DFT results

MgZn2O3 (P3m1), +3% biaxial strain in the (10-10) plane, other dimensions held / PBEsol / mean nearest-neighbor separation 2.008 Å / minimum distance from O to its nearest neighbors 1.996 Å / distance from O to its farthest first-shell neighbor 2.033 Å
Co6Zn5Al2 (P63/mmc) / PBE / formation energy -0.07 eV/atom
ordered W$_{0.5}$Mo$_{0.5}$N (P$\bar{3}$m1, trigonal) / PBEsol / a 2.832 Å / length of lattice vector c 5.694 Å / crystallographic density D$_{x}$ 12.92 g/cc / mean nearest-neighbor separation 2.166 Å / minimum distance from N to its nearest neighbors 2.164 Å / distance from N to its farthest first-shell neighbor 2.172 Å
silver titanium sulfide (AgTiS$_{2}$) (R3m, rhombohedral), with the lattice vectors of AgZrS$_{2}$ / PBEsol / near-Fermi-level density of states (DOS, window half-width ≈ 0.2 eV) 0.668 states/eV per atom / average v$_{F}$ 2.777 10⁵ m/s / spin polarization ratio near the Fermi energy 11.61 % / maximum site-projected spin moment 0.179 μ_B
La2TaPO8 (Cm) / MACE-MPA-0 (machine-learned potential) (remark: without LO-TO splitting) / ω$_{max}$(Γ) 827 cm⁻¹
Co-Pt-Pd-Ni compound CoPtPdNi (Pmmm, orthorhombic) / PBEsol / volume per atom 12.8 Å3/atom
tantalum lead selenide (TaPbSe$_{2}$) (P$\bar{6}$m2, hexagonal), external pressure of 1 GPa / PBEsol / ΔV/V$_{0}$ -1.408 %
RuPtGeSi (P2$_{1}$, monoclinic) / PET-OMat-S (machine-learned potential) (remark: without LO-TO splitting) / ω$_{max}$(Γ) 296 cm⁻¹
α-BeCl2 (Ibam), +2.4% biaxial strain in the (001) plane / rVV10 / computed minimum direct energy gap 6.402 eV
Pd-Ru-Co-Pt compound PdRuCo$_{4}$Pt$_{2}$ (P2/m, monoclinic) / WC / near-Fermi-level density of states (DOS, window half-width ≈ 0.2 eV) 1.295 states/eV per atom / spin polarization ratio near the Fermi energy -31.79 % / maximum site-projected spin moment 1.878 μ_B
In$_{2}$Al$_{2}$N$_{3}$As (Cm, monoclinic), +2.4% strain along [010], no Poisson relaxation / PBEsol / E$_{strain}$ 5.229 meV atom⁻¹ / longitudinal stress in uniaxial tension (+) or compression (−) 4.703 GPa
strontium titanium niobium oxide (Sr$_{2}$TiNbO$_{6}$) (I4/m, tetragonal) / PBEsol / volume per atom 12.4 Å3/atom
palladium cobalt germanide (Pd$_{5}$CoGe$_{3}$) (Amm2, orthorhombic) / WC / volume per atom 14.5 Å3/atom
lanthanum silver oxide (LaAgO$_{2}$) (P6$_{3}$/mmc, hexagonal), external pressure of 10 GPa / SevenNet-l3i5 (machine-learned potential) / volume per atom 18.1 Å3/atom
beta-NaS (P6$_{3}$/mmc, hexagonal), -0.5% uniaxial strain parallel to [0001] / PBE / volume per atom 22.5 Å3/atom [experiment: unstrained NaS (R-3m): volume 26.23 Å³/atom (diffraction)]
SbHF$_{2}$ (P4/mmm, tetragonal) / PBE / volume per atom 20.2 Å3/atom